Calculated properties

CeCo2As2 (I4/mmm)
functional: DFT-r2SCAN
volume scaling exponent of the magnetic moment: 0.87
K: 103 GPa

Ti3Al (I4/mmm)
functional: DFT-r2SCAN
volume scaling exponent of the magnetic moment: 4.27
K: 109 GPa
experimental value: Ti3Al (P63/mmc): bulk modulus = 113 GPa